First-principles data

| compound | symmetry | system | theory | remark | result | observed |
|---|---|---|---|---|---|---|
| trigonal silver aluminum disulfide | P3m1 | substitutional bismuth on the silver site (Bi_Ag), 1 in 9 | DD-r2SCANH | doubtful | computed widest gap near the Fermi level 1.192 eV | undoped AgAlS2 (I-42d): band gap 3.13 eV (single crystal, room-temperature gap) |
| orthorhombic Ti₃TaC₄ | Cmmm | - | HSE06 | - | density of states within about 0.4 eV of the Fermi level 0.181 states/eV per atom | - |
| tetragonal Bi₄BaO₆Br₂ | I4/mmm | substitutional nitrogen on the oxygen site (N_O) (next to 2 Bi), 1 in 12 | OFR2 | - | density of states within about 0.4 eV of the Fermi level 0.187 states/eV per atom | - |
| monoclinic Sn₂GeSe₄ | C2/m | - | LDA | - | formation energy -0.26 eV per atom | - |
| tetragonal Zr₂YN₃(001) surface | I4/mmm | 20.9 Å film | HSE06 | - | density of states within about 0.2 eV of the Fermi level 0.193 states/eV per atom | - |
| tetragonal Hg₄Cd₂Mg₂Te₃Se₅ | I4mm | - | HSE06 | doubtful: it includes the strain energy of another functional's geometry | formation energy -0.41 eV per atom | - |
| stannite-type SnCu₂MgSe₄ | - | neutral tin monovacancy (V_Sn), 32-atom cell | r²SCAN | doubtful: the moment doesn't fit the electron count, so bands are partly filled on this k-mesh | net spin moment of the cell 2.587 μB; largest spin moment on one atom 0.172 μB | - |
| monoclinic AlSc₂Y₂N₅(100) surface | C2/m | 18.8 Å film | r²SCAN | - | electron affinity 2.68 eV | - |
| tetragonal Ti₂SiAs₃ | P4̄m2 | - | HSE12s | - | density of states within about 0.4 eV of the Fermi level 0.271 states/eV per atom | - |
| tetragonal AlFeLa₂O₆(100) surface | I4/m | 5.4 Å film | HISS | not the ground state | net magnetic moment 0.50 μB per atom | - |
| cubic Cu₂Co | Fm3̄m | - | MACE-MPA-0 (machine-learned potential) | - | longitudinal speed of sound in a polycrystal 3.644 km/s; transverse speed of sound in a polycrystal 0.763 km/s; elastic Debye temperature 106.2 K | - |
| tetragonal bismuth oxytelluride | I4/mmm | - | PBEsol | - | lattice constant a 3.968 Å; lattice constant c 12.62 Å | a = 3.98, c = 12.7 Å (tetragonal layered) |
| Y6SbTe3S2 | C2/m | neutral Te vacancy (site 1 of 2), 36-atom cell | r²SCAN | - | mean outward shift of the defect site's first shell of neighbours -0.026 Å; largest shift of a host atom 0.048 Å | - |
| monoclinic In₂Li₂SiS₆ | Cc | neutral indium monovacancy (V_In) (site 2 of 2), 44-atom cell | r2SCAN+D4 | - | net spin moment of the cell 1 μB; largest spin moment on one atom 0.445 μB | - |
| hexagonal InCu₄Mn(101̄0) surface | P6₃mc | 4.2 Å film | HSE06 | doubtful: it includes the strain energy of another functional's geometry | surface energy 1.23 J/m² | - |
| NiAs-type titanium(II) selenide | - | substitutional chromium on the titanium site (Cr_Ti), 1 in 18 | optB86b-vdW | doubtful: the result may owe much to the strain of another method's geometry | density of states within about 0.4 eV of the Fermi level 0.921 states/eV per atom; spin polarisation near the Fermi level -0.27 %; net spin moment of the cell 0.378 μB; largest spin moment on one atom 3.427 μB | - |
| PbFCl-type NdSF | - | - | r²SCAN | - | net magnetic moment 1.00 μB per atom | - |
| monoclinic cesium trifluoromethanolate | P2₁/c | substitutional aluminum on the carbon site (Al_C), 12.5% Al | BEEF-vdW | - | net spin moment of the cell 1 μB; largest spin moment on one atom 0.721 μB | - |
| Nb2CSb | R-3m | (11-20) surface, 6.5 Å film | HSE06 | - | computed band gap 0.00 eV | - |
| tetragonal AlMn₂Mo(110) surface | P4/mmm | 4.2 Å film | PBEsol | doubtful | density of states within about 0.2 eV of the Fermi level 0.652 states/eV per atom; spin polarisation near the Fermi level -18.25 %; largest spin moment on one atom 1.874 μB | - |
| orthorhombic PtRhGe₂ | Pmn2₁ | - | PET-OMat-S (machine-learned potential) | without LO-TO splitting | highest zone-center phonon frequency 254 cm⁻¹ | - |
| triclinic Zn₂CuP₂O₈ | P1̄ | - | r2SCAN+D3(BJ) | - | volume 10.9 Å³ per atom | - |
| zinc-blende CdSe | F-43m | Au substituting for Cd, 1 in 16 | PBEsol | - | substitution energy 2.05 eV | - |
| tetragonal AlBaSiF(100) surface | P4/nmm | 12.6 Å film | r²SCAN | - | surface energy 0.74 J/m² | - |